Computed values

HSE06 run on Sc₂MnAuC [#123], at p = 2 GPa (remark: not the ground state) finished: lowest zone-centre optic mode frequency (negative when imaginary) = 83.96 cm^-1
BEEF-vdW run on Ta₂Ti₂CN [#44] finished: DOS within ~0.2 eV of E_F = 0.514 states/eV per atom
LDA run on Cs₄TlCl₅ [#79], uniaxial strain ε = +2.4% along [100] finished: average volume per atom = 37.3 A^3/atom
HSE06 run on Ga₅AlP₄Sb₂ [#25], -0.75% isotropic strain within the (001) plane finished: calculated band-gap energy = 1.01 eV
LDA run on AgC₂N₃ [#62], uniaxial strain ε = -1% along [001] finished: calculated minimum direct energy gap = 3.640 eV
r2SCAN run on Sn₅Si₂C [#156], at p = 2 GPa finished: lattice parameter a = 4.123 Å, c-axis length = 13.79 Å, D_calc = 5.413 g cm⁻³, mean nearest-neighbour (NN) spacing = 2.393 Å, shortest center-to-vertex distance in the C coordination polyhedron = 1.888 Å, longest C–X distance (X = first-shell neighbor) = 1.888 Å
PBEsol run on La₄CuGa [#123] finished: D_calc = 7.072 g cm⁻³, mean nearest-neighbour (NN) spacing = 3.133 Å, lattice parameter a = 3.764 Å, c-axis length = 11.42 Å, average nearest-neighbor distance at the 8-coordinate Ga site = 3.145 Å
SevenNet-l3i5 (machine-learned potential) run on Ni₂AgIn [#123] (remark: without LO-TO splitting) finished: highest-frequency Γ mode without LO–TO splitting = 220 cm^-1
HSE06 run on Ba₅SrZrO₈ [#71] (remark: doubtful: it includes the strain energy of another functional's geometry) finished: energy relative to the composition-weighted average of Sr₆ZrO₈ and Ba₆ZrO₈ in their Fm3̄m forms = 11.75 meV per atom
rVV10 run on TaWV₂S₈ [#25], +2.4% (010) biaxial strain, out-of-plane dimension fixed finished: DOS within ~0.4 eV of E_F = 0.471 states/eV per atom, near-E_F spin polarization = -15.08 %, largest local magnetic moment (spin contribution) = 1.131 Bohr magnetons, strain energy = 14.97 meV per atom, direction-averaged in-plane stress σ_ip (positive for tension) = 5.087 GPa
r2SCAN run on RbLiSO₄ [#216] finished: average volume per atom = 16.2 A^3/atom; vs expt.: RbLiSO4 (P21/c): volume 15.01 Å³/atom (diffraction)
MACE-MPA-0 (machine-learned potential) run on Ga₃BNAs₃ [#8] finished: compression modulus = 58 GPa
SevenNet-0 (machine-learned potential) run on SrSbBiO₆ [#149] finished: lowest zone-centre optic mode frequency (negative when imaginary) = 97.41 cm^-1
HSE06 run on cubic BaF2 [Fm-3m], started as C2/m finished: calculated band-gap energy = 8.74 eV; vs expt.: band gap 11.0 eV (cubic fluorite)
LDA run on Mg₈In [#139] (remark: doubtful: it includes the strain energy of another functional's geometry) finished: formation energy from the elements = -0.04 eV per atom
HSEsol run on Hf₃N [#182] finished: average volume per atom = 17.1 A^3/atom
HSE06 run on Cd4TaNbN6 [C2] (remark: doubtful) finished: harmonic mean of the directional hole effective masses = 1.277 m0
PBEsol run on Sc₂Ge [#194] finished: DOS within ~0.2 eV of E_F = 1.400 states/eV per atom, Voigt–Reuss–Hill shear modulus = 39.88 GPa, aggregate Young's modulus Y (VRH) = 103.8 GPa, elastic stiffness constant C11 = 140.9 GPa, elastic stiffness constant C12 = 96.16 GPa, elastic stiffness constant C13 = 39.18 GPa
r2SCAN run on ordered Cd₀.₅Zn₀.₅Sc [#123] finished: D_calc = 5.527 g cm⁻³, mean nearest-neighbour (NN) spacing = 2.929 Å, mean interatomic distance between cadmium and its 14 nearest neighbouring atoms = 3.212 Å
PBEsol run on Sn₃Ge₄C₃ [#8] finished: formation energy from the elements = 0.52 eV per atom
HSE12s run on MgRh₅ [#155], +2.4% isotropic strain within the (0001) plane finished: DOS within ~0.2 eV of E_F = 0.966 states/eV per atom, strain energy = 18.38 meV per atom, direction-averaged in-plane stress σ_ip (positive for tension) = 8.621 GPa
r2SCAN run on cubic ThO₂, at p = 12 GPa (remark: without LO-TO splitting) finished: highest-frequency Γ mode without LO–TO splitting = 487 cm^-1; vs expt.: ThO2 (Fm-3m): highest zone-centre phonon 466 cm⁻¹ (by Raman spectroscopy, on a single crystal)
r2SCAN-L run on ZnInAsSe [#160] finished: harmonic mean of the directional hole effective masses = 0.112 m0
HSEsol run on Mg₃La₃Zn₂Al [#189] (remark: without LO-TO splitting) finished: highest-frequency Γ mode without LO–TO splitting = 273 cm^-1
HSE06+D3(BJ) run on SiP [P-3m1] (remark: doubtful: it includes the strain energy of another functional's geometry) finished: formation energy from the elements = -0.14 eV per atom; vs expt.: SiP (Cmc21): formation enthalpy -61.9 kJ/mol (298 K)
PBEsol run on ordered In₀.₂₅Al₀.₇₅P [#6] (remark: doubtful) finished: effective mass of electrons = 0.32 m0
PET-MAD-S 1.6 (machine-learned potential) run on FrGaTe2 [P63/mmc] finished: compression modulus = 32 GPa
r2SCAN run on Ba2Nb2Se2OF2 [I4/mmm] finished: average volume per atom = 19.6 A^3/atom
PBEsol run on CaLaCoCu [#38] (remark: without LO-TO splitting) finished: highest-frequency Γ mode without LO–TO splitting = 194 cm^-1
PBEsol run on Ba₃Lu₂S₆ [#139] finished: θ_D from elastic constants = 223.1 K
GAM run on Sr₈Pt₂PdAu [#2] finished: formation energy from the elements = -0.34 eV per atom
r2SCAN run on ordered Cd₀.₂₅Hg₀.₂₅Zn₀.₅S [#121] finished: lowest zone-centre optic mode frequency (negative when imaginary) = 48.83 cm^-1, average ε_∞ = 6.177, n_∞ (orientational average) = 2.485